Simulation summary

Q: What does optB86b-vdW give for SnPb₄Se₄Te (space group R3m, No. 160)?
A: The calculated minimum direct energy gap is 0.246 eV.
Experiment gives SnPb4Se4Te (alloy, Fm-3m) a band gap of 0.14 eV (300 K, handbook value).

Task: estimate the HSE06 result for TlCdFCl₂ (space group P2₁/m, No. 11).
Answer: calculated minimum direct energy gap 4.773 eV

Q: What does revPBE0 give for Sn4SSeTe2 (space group R3m) (+2.4% biaxial strain in the (11-20) plane) (remark: doubtful: the cells may differ in a second way, such as a distortion that only some of them made, so their differences needn't come from the stated change)?
A: The calculated minimum direct energy gap is 1.190 eV and the strain-induced change in total energy is 5.585 meV atom⁻¹.

Q: What does GLLB-SC give for InAl₅AsSb₅ (space group P3m1, No. 156) (+3% biaxial strain in the (11-20) plane)?
A: The calculated minimum direct energy gap is 0.579 eV.

Task: estimate the PBEsol result for KNa2Bi (space group Fm-3m) (remark: doubtful: the gap is so narrow that the bands may be crossed or inverted).
Answer: calculated minimum direct energy gap 0.027 eV

Q: What does DD-r²SCANH give for Zn₄SSeTe₂ (space group Cm, No. 8)?
A: The calculated minimum direct energy gap is 1.663 eV.

Q: What does DD-r²SCANH give for R-Nb2O5 (space group C2/m) (+2% uniaxial strain along [010], other dimensions held)?
A: The calculated minimum direct energy gap is 5.080 eV.
Experimentally, unstrained Nb2O5 (orthorhombic, Pbam) has a band gap of 3.5 eV.

Task: estimate the HSE06 result for CaPtAs₂O₈ (space group C2/m, No. 12) (-1% biaxial strain in the (001) plane).
Answer: calculated minimum direct energy gap 3.575 eV, strain-induced change in total energy 1.170 meV atom⁻¹ and mean in-plane normal stress in the tension-positive convention -1.406 GPa

Q: What does SCAN0 give for BiO₂ (space group C2/c, No. 15)?
A: The calculated minimum direct energy gap is 3.339 eV.
In experiments on it, the optical gap is 2.0 eV (monoclinic, powder, UV-Vis diffuse reflectance).

Q: What does BLYP give for SrLa2HfO6 (space group R3)?
A: The calculated minimum direct energy gap is 4.622 eV.

Task: estimate the HSE06 result for Ba2Zn2AsSbF2 (space group P4mm) (-1% uniaxial strain along [100]).
Answer: calculated minimum direct energy gap 0.552 eV, strain-induced change in total energy 0.627 meV atom⁻¹ and σ_uniaxial (tensile > 0) -0.883 GPa

Task: estimate the GW (G0W0@r²SCAN) result for two-layer pseudowollastonite (CaSiO₃) (+2% biaxial strain in the (001) plane).
Answer: calculated minimum direct energy gap 7.419 eV

Task: estimate the r²SCAN result for MgTiO₃ (space group Cmcm, No. 63).
Answer: calculated minimum direct energy gap 2.606 eV
In the lab, MgTiO3 (geikielite, R-3) shows a band gap of 3.7 eV.

Task: estimate the HSE06 result for Na₂PbOTe (space group P4/mmm, No. 123).
Answer: calculated minimum direct energy gap 0.466 eV and median photon energy of the optical transitions 2.913 eV

Q: What does B3PW91 give for Be₄IrIn (space group F4̄3m, No. 216)?
A: The calculated minimum direct energy gap is 1.643 eV.

Q: What does DD-r²SCANH give for H₂InCl₅ (space group P1, No. 1)?
A: The calculated minimum direct energy gap is 6.925 eV.

Q: What does HSE06 give for CsKMg₂Sb₂ (space group P4mm, No. 99)?
A: The calculated minimum direct energy gap is 1.697 eV.

Q: What does HSE06 give for NaInS₂ (space group R3m, No. 160) (on the lattice of NaScS2)?
A: The calculated minimum direct energy gap is 3.150 eV.

Q: What does HSE06 give for Ga₂SiS (space group I4̄2d, No. 122) (-1% uniaxial strain along [100])?
A: The calculated minimum direct energy gap is 2.208 eV, the strain-induced change in total energy is 0.466 meV atom⁻¹ and the σ_uniaxial (tensile > 0) is -0.680 GPa.

Q: What does rSCAN give for BeMgSn₂As₄ (space group I4̄, No. 82)?
A: The calculated minimum direct energy gap is 0.869 eV.

Task: estimate the HSE06 result for Na3Ag3Sb2 (space group R-3m) (+2% uniaxial strain along [0001], other dimensions held).
Answer: calculated minimum direct energy gap 1.109 eV, strain-induced change in total energy 1.408 meV atom⁻¹ and σ_uniaxial (tensile > 0) 0.832 GPa

Task: estimate the r²SCAN+D3(BJ) result for γ′-GaSe (-4.5% biaxial strain in the (0001) plane).
Answer: calculated minimum direct energy gap 2.493 eV
When unstrained GaSe (2H epsilon layered hexagonal, P-6m2) is measured, the smallest direct gap is 2.02 eV (300 K, optical absorption).

Task: estimate the HISS result for CdIn₄Sb₄S (space group R3m, No. 160).
Answer: calculated minimum direct energy gap 0.634 eV and hole eff. mass (directional harmonic avg.) 0.117 m_e

Q: What does BEEF-vdW give for SrCO₃ (space group R3m, No. 160) (+2% uniaxial strain along [1-100])?
A: The calculated minimum direct energy gap is 4.742 eV.